- Pt$_{3}$Fe (space group P4/mmm), at 6 GPa: DFT (r2SCAN) net magnetization 0.00 μB/atom [measured: Fe0.25Pt0.75 (alloy, Fm-3m) at ambient pressure: saturation moment per atom 0.94 μB (4.2 K, magnetization)]
- SnCdCu$_{2}$O$_{4}$ (space group C2/m), +0.75% biaxial strain in the (001) plane: HSEsol computed energy gap 1.36 eV
- Ti$_{2}$ZrTaN$_{4}$ (space group C2/m): DFT (r2SCAN) computed energy gap 0.00 eV
- NbAs (space group I4$_{1}$md): WC volume per atom 17.2 Å³/atom [measured: volume 17.39 Å³/atom (diffraction)]
- ordered ZnS$_{0.6}$Se$_{0.2}$Te$_{0.2}$ (space group Imm2): DFT-PBE volume per atom 22.6 Å³/atom
- Ge$_{2}$ZrSiO$_{6}$ (space group Amm2): SCAN electron band mass 0.48 m₀
- TiZrCN (space group P4/mmm), +1.5% uniaxial strain along [100]: DFT (r2SCAN) c-axis lattice parameter 4.425 angstrom, theoretical density 5.963 g/cm³, nearest-neighbor distance averaged over all atoms 2.212 angstrom, minimum first-shell coordination distance d$_{min}$ of N 2.212 angstrom, largest N–ligand distance in the first coordination shell 2.280 angstrom, mean ε$_{trans}$ -0.300 %
- ordered Ga$_{0.8}$Al$_{0.2}$P (space group R3m): GFN1-xTB (tight binding) polycrystalline shear modulus in the Voigt-Reuss-Hill approximation 38.97 GPa, VRH Young's modulus 98.31 GPa, second-order elastic constant C$_{11}$ 127.3 GPa, second-order elastic constant C$_{12}$ 43.12 GPa, second-order elastic constant C$_{13}$ 35.28 GPa, second-order elastic constant C$_{33}$ 135.5 GPa
- GaInO3 (space group R3m): RPBE (remark: doubtful: it relaxed to a cell whose proportions differ from the given one's by over 8%) volume per atom 13.7 Å³/atom [measured: GaInO3 (P63/mmc): volume 11.42 Å³/atom (diffraction)]
- Al$_{2}$ScB$_{3}$N$_{6}$ (space group P$\bar{6}$m2): rVV10 volume per atom 13.0 Å³/atom
- Zr2MoN3 (space group P-3m1), +2% biaxial strain in the (0001) plane: DFT-PBEsol strain perpendicular to the (0001) plane -2.275 %
- BrF$_{3}$ (space group Cmc2$_{1}$), -0.5% biaxial strain in the (001) plane: PBE+D3(BJ) (remark: doubtful) a-axis lattice constant 5.646 angstrom, b 7.889 angstrom [measured: BrF3 (Cmc21): a = 5.315, b = 7.305, c = 6.624 Å (diffraction, on the paper's own axes)]
- AgGdGe (space group P$\bar{6}$2m), +1.6% biaxial strain in the (0001) plane: DFT-PBEsol a-axis lattice constant 7.197 angstrom, c-axis lattice parameter 4.150 angstrom, theoretical density 9.039 g/cm³, nearest-neighbor distance averaged over all atoms 2.824 angstrom, minimum first-shell coordination distance d$_{min}$ of Ag 2.743 angstrom, largest Ag–ligand distance in the first coordination shell 3.329 angstrom [measured: unstrained AgGdGe (P-62m): a = 7.165, c = 4.234 Å (diffraction)]
- ZrCuSiAs-type LaMnAsO (space group P4/nmm), at 4 GPa: DFT (r2SCAN) a-axis lattice constant 4.068 angstrom, c-axis lattice parameter 8.847 angstrom, theoretical density 6.461 g/cm³, nearest-neighbor distance averaged over all atoms 2.439 angstrom, average of the 4 shortest interatomic distances from the As site 2.514 angstrom [measured: LaMnAsO (P4/nmm) at ambient pressure: a = 4.124, c = 9.03 Å (quoted from Nientiedt et al. 1997)]
- Bi$_{2}$O$_{3}$ (space group Fd$\bar{3}$m): r2SCAN+D3(BJ) directionally averaged hole effective mass (harmonic mean) 3.237 m₀
- HfZr2Se6 (space group Immm): DFT (LDA) (remark: doubtful: it includes the strain energy of another functional's geometry) enthalpy of formation -1.08 eV/atom